{"formula": "4H-Ge", "case": "under biaxial strain of +2.4% in the (11-20) plane", "xc": "GFN1-xTB (tight binding)", "remark": "without LO-TO splitting", "highest zone-center phonon frequency [cm-1]": 225, "measured": "unstrained Ge (diamond, Fd-3m): highest zone-centre phonon = 300.7 cm⁻¹ (single crystal, 298 K, Raman scattering)"}
{"formula": "trigonal NaCaScF₆", "sg": "#143", "xc": "HSE06+BSE", "binding energy of the lowest direct exciton [eV]": 2.314, "energy of the lowest bright exciton [eV]": 7.007, "refractive index at 589 nm with excitons": 1.635}
{"formula": "tetragonal Ag₃RbS₂", "sg": "#115", "case": "at 0.5 gigapascals", "xc": "DFT-LDA", "volume [Å³/atom]": 21, "measured": "Ag3RbS2 (C2/m) at ambient pressure: volume = 23.08 Å³/atom (diffraction)"}
{"formula": "trigonal CsCaLaI₆", "sg": "#149", "xc": "WC", "computed smallest direct gap [eV]": 3.275}